According to LDA, the (100) surface plane of tetragonal Ir2 Rh1 [I4/mmm, No. 139] (6.7 Å film) has a density of electronic states g(E) within roughly 0.2 eV on either side of the Fermi level of 1.530 states/eV per atom.
At the r2SCAN+SOC level, In substituting for Au (next to 6 Al and 4 Au) in Au3Al2 [Pnma] (1 in 24) shows a density of electronic states g(E) within roughly 0.4 eV on either side of the Fermi level of 0.214 states/eV per atom.
According to HSE06, the (100) surface of La2NiGaSi2 [Imm2] (4.1 Å film) has a density of electronic states g(E) within roughly 0.2 eV on either side of the Fermi level of 0.533 states/eV per atom.
According to LDA, a neutral P-on-Ga antisite (site 1 of 4) in monoclinic As1 Ga3 In1 P3 [Cm, No. 8] (32-atom cell, from the pure elements) (remark: doubtful: it includes the strain energy of another functional's geometry) has an E<sub>f</sub> of 2.55 eV.
According to PET-OMat-S+D3(BJ) (machine-learned potential), monoclinic Cd1 Hg6 S4 Te6 Zn3 [Pm, No. 6] has a V/N of 29.1 Å³ per atom.
At the r2SCAN level, the (100) surface plane of tetragonal Ag3 Cu1 [P4/nmm, No. 129] (5.7 Å film) shows a density of electronic states g(E) within roughly 0.2 eV on either side of the Fermi level of 0.290 states/eV per atom.
At the HSEsol level, the (11-20) surface of Cd3Zn2S2Se3 [R3m] (6.1 Å film) shows a CBM depth below vacuum of 3.76 eV.
At the mBEEF level, a neutral Mg vacancy (site 2 of 5) in Mg15Sb [P-6m2] (48-atom cell) shows a density of electronic states g(E) within roughly 0.4 eV on either side of the Fermi level of 0.371 states/eV per atom.
At the HSE06 level, the (010) surface plane of monoclinic Cu2 Hf1 Se5 Sr2 [C2/m, No. 12] (8.0 Å film) shows an ionization energy of 5.18 eV.
According to r2SCAN, tetragonal Cl4 K1 Tl1 [I4<sub>1</sub>/a, No. 88] has a V/N of 30.4 Å³ per atom. In experiments on it, the volume is 30.33 Å³/atom (diffraction).
According to PBEsol, Y2Sc3SiTe5 [C2/m] has a density of electronic states g(E) within roughly 0.4 eV on either side of the Fermi level of 0.283 states/eV per atom and a ΔH<sub>mix</sub> relative to Sc<sub>5</sub>SiTe<sub>5</sub> (C2/m) and Y<sub>5</sub>SiTe<sub>5</sub> (C2/m) of 24.65 meV/atom.
According to HSEsol, Rh2Si [Pnma] has a calculated band gap E<sub>g</sub> of 0.00 eV.